## Rb2CaSn2Se4 (C2/m)
r2SCAN + spin-orbit coupling results
SOC-induced valence-band spin splitting: 0.00 meV
valence-band spin-splitting strength αv: 0.00 eV Å
spin splitting ΔCB: 0.00 meV
conduction band spin splitting parameter αc: 0.00 eV Å

## BeFr2Te2 (Ibam, orthorhombic)
r2SCAN+rVV10 results
calculated smallest direct gap: 2.59 eV
calculated band gap in the presence of spin-orbit coupling: 2.28 eV
calculated SOC-corrected minimum direct gap: 2.37 eV

## Bi4Ti3O12 (Cc)
r2SCAN shifted to the HSE06 gap results
photon energy hν at the 1 per micron onset of direct absorption: 4.13 eV
calculated offset of the absorption onset above the band gap: 0.35 eV
photon energy hν at the 10 per micron onset of direct absorption: 4.52 eV
linear absorption coefficient (direct transitions, 589 nm): 0.00 per μm
ideal solar conversion efficiency of a 0.5 micron thick PV cell without phonon-assisted absorption: 0.0 %

## K2NaNpSe4 (P2/m)
r2SCAN+rVV10 results
E_form: -1.4 eV per atom

## Bi4GdO8 (Cm, monoclinic)
HSE06 results
electron effective mass: 1.00 m_e

## NbRbF5 (C2/c, monoclinic)
r2SCAN results
E_form: -3.3 eV per atom

## TiTaGe2As2 (P4mm)
r2SCAN results
volume-normalized absorption cross section of a small nanosphere in water (400–700 nm): 6.6 μm²/μm³
volume-normalized absorption cross section of a small nanosphere in water (700–1350 nm): 4.3 μm²/μm³

## BiHo2Rb3S6 (C2/m, monoclinic)
r2SCAN+rVV10 results
average Bader charge of Rb: 0.80 e
average Bader charge of Ho: 1.97 e
average Bader charge of Bi: 1.39 e
average Bader charge of S: -1.29 e

## HgTlAs3S6 (P2_1/c, monoclinic)
r2SCAN shifted to the HSE06 gap results
index of refraction along b at a wavelength of 589 nm: 2.65
index of refraction for 589 nm light polarized perpendicular to the bc-plane: 2.73
refractive index nc at 589 nm: 2.94

## HfSbSe4 (C2/m, monoclinic)
r2SCAN+rVV10 results
shortest Hf–Se bond length: 2.67 Å
shortest Sb–Se bond length: 2.75 Å

## ordered Ta0.5Nb2.5Ru (I4/mmm, tetragonal)
r2SCAN results
EFG Vzz (Ta): -14.7 ×10²¹ V/m²
Ta quadrupolar asymmetry parameter ηQ: 0.00
size of the Ta NMR quadrupolar coupling CQ: 1128 MHz
highest-frequency Ta NQR line: 242 MHz
EFG Vzz (Ru): 8.29 ×10²¹ V/m²
Ru quadrupolar asymmetry parameter ηQ: 0.12

## CuPtLaGe2 (I-4m2, tetragonal)
r2SCAN results
Fermi-level DOS including spin-orbit effects: 0.37 per eV per atom

## Ag10Pd2Sr (Fmmm, orthorhombic)
r2SCAN results
DOS at EF: 0.30 per eV per atom

## PuHO (P4/nmm, tetragonal)
HSE06 results
calculated smallest direct gap: 2.24 eV

## ZnTiHf (I4mm, tetragonal)
r2SCAN results
size of the Ti NMR quadrupolar coupling CQ: 0.915 MHz
highest-frequency Ti NQR line: 0.196 MHz
EFG Vzz (Zn): -1.49 ×10²¹ V/m²
Zn quadrupolar asymmetry parameter ηQ: 0.00
size of the Zn NMR quadrupolar coupling CQ: 4.39 MHz
highest-frequency Zn NQR line: 1.32 MHz

## HfPbSi2O7 (C2, monoclinic)
r2SCAN + spin-orbit coupling results
SOC-induced valence-band spin splitting: 0.00 meV
spin splitting ΔCB: 33 meV
conduction band spin splitting parameter αc: 0.27 eV Å

## Y2IrZnC (P4/mmm)
r2SCAN results
Y 4d partial density of states at the Fermi level per eV per Y atom: 0.73
Ir 5d partial density of states at the Fermi level per eV per Ir atom: 0.49
Zn 3d partial density of states at the Fermi level per eV per Zn atom: 0.012
C 2p partial density of states at the Fermi level per eV per C atom: 0.20

## GaZr5Si3 (P6_3/mcm, hexagonal)
r2SCAN results
CIELAB lightness L*: 76
CIELAB a*: -2
b* (CIELAB color): 4
chroma (C*ab): 4

## AlIr2TiCa (I-4m2, tetragonal)
r2SCAN results
ωp: 3.41 eV
r.m.s. Fermi speed: 3.94 ×10⁵ m/s
bulk resistivity × electron mean free path: 17.9 ×10⁻¹⁶ Ω m²
minimum plasma frequency: 3.35 eV
Drude plasma energy (maximum over directions): 3.53 eV
resistivity × MFP along the best axis: 15.6 ×10⁻¹⁶ Ω m²

## GeV2O4F2 (Pnma, orthorhombic)
HSE06 results
largest magnitude of the magnetisation integrated over one V-centred atomic sphere: 1.51 μB

## Zr3LaF15 (R3m, rhombohedral)
r2SCAN + spin-orbit coupling results
SOC-induced valence-band spin splitting: 0.00 meV
spin splitting ΔCB: 18 meV

## cubic zinc peroxide
r2SCAN results
pressure derivative of the band gap: 11.6 meV/GPa
calculated band-gap deformation potential dE_g/d ln V: -1.90 eV
calculated V(∂Eg^dir/∂V): -2.35 eV
bulk modulus of elasticity: 164 GPa
measured: ZnO2 (Pa-3): bulk modulus = 174 GPa (nanostructure, compression to 36 GPa at room temperature)

## Rh3PrC (Pm-3m, cubic)
r2SCAN results
G-modulus: 67.9 GPa
modulus of elasticity: 183 GPa
Poisson's ratio ν: 0.35
density: 10.2 g/cm³
bulk modulus of elasticity: 199 GPa
universal anisotropy factor AU: 0.01

## BaZnAlGe2 (I-4m2)
r2SCAN results
EFG Vzz (Ba): 2.20 ×10²¹ V/m²
Ba quadrupolar asymmetry parameter ηQ: 0.00
size of the Ba NMR quadrupolar coupling CQ: 12.6 MHz
highest-frequency Ba NQR line: 6.29 MHz
EFG Vzz (Zn): -0.42 ×10²¹ V/m²
Zn quadrupolar asymmetry parameter ηQ: 0.00